HSE06 run on Ag3Na3Sb2 (R-3m) finished: theoretical band gap = 0.65 eV
r²SCAN+rVV10 run on BaSrNH (R-3m) finished: theoretical least direct gap = 1.75 eV
r²SCAN run on ScB2 (I4_1/amd) finished: density = 3.68 g/cm³, energy above competing phases = 121 meV/atom, cohesive energy = 6.25 eV/atom, states at Fermi level = 0.30 per eV per atom [observed: ScB2 (hexagonal, P6/mmm): density = 3.67 g/cm³ (theoretical density)]
PBEsol run on Ti2TcB2 (P4/mbm) finished: resistivity at 300 K of a square wire 8 nm wide = 14.6 μΩ cm
r²SCAN run on Cr2Ti2CN3 (I4/mmm) finished: net magnetic moment = 0.00 μB per atom
r²SCAN run on IrLuP (Pnma) finished: share of sunlight that a flat surface absorbs = 55 %, plasmonic quality −ε1/ε2 at 633 nm = 0.00, reflectance at 633 nm = 47 %, transmittance of daylight through a film 10 nm thick = 29 %, contrast of the reflectance between polarisations at 633 nm = 3 points
r²SCAN run on Cd3Pt (I4/mmm) finished: formation energy = -0.25 eV per atom
r²SCAN+rVV10 run on BiZr (Pm-3m) finished: volume = 23.9 Å³ per atom [observed: BiZr (Cmcm): volume = 24.80 Å³/atom (293 K, diffraction)]
an independent-particle absorption spectrum (r²SCAN+rVV10, shifted to HSE06's gap) run on Cs2SiAs2 (Ibam) finished: birefringence at 589 nm = 0.527, refractive index at 589 nm = 2.75, theoretical height of the onset of absorption above the band gap = 0.49 eV
r²SCAN run on AuNa2As (Cmcm) finished: density = 5.88 g/cm³, energy above competing phases = -76 meV/atom, cohesive energy = 2.70 eV/atom
anisotropic Eliashberg theory in r²SCAN run on NiAs-type PbPt finished: superconducting temperature by anisotropic Eliashberg theory in r2SCAN = 2.9 K
r²SCAN run on Na9NS3 (Pm-3m) finished: density = 2.03 g/cm³, energy above competing phases = 92 meV/atom, cohesive energy = 2.60 eV/atom
r²SCAN+rVV10 run on CdSO4·H2O (P2_1/c) finished: formation energy = -1.43 eV per atom [observed: formation enthalpy = -295.6 kcal/mol for CdSO4(H2O)1 (298 K)]
r²SCAN+D4 run on AlPS4 (P222) finished: net magnetic moment = 0.00 μB per atom
PBEsol run on BaSr2 (Immm) finished: logarithmic mean energy of the phonons that couple = 5.3 meV, product of λ and the phonons' mean square energy = 5 meV²
r²SCAN+rVV10 run on TlInS2 (C2/c) finished: hole mass in the heaviest direction = 0.84 mₑ, holes' distance to the next band at their edge = 0.71 eV, electrons' least distance to the next band, among the states near their edge = 0.15 eV, holes' least distance to the next band, among the states near their edge = 0.53 eV, distance from the electrons' edge to the other spin's = 0.00 eV, distance from the holes' edge to the other spin's = 0.00 eV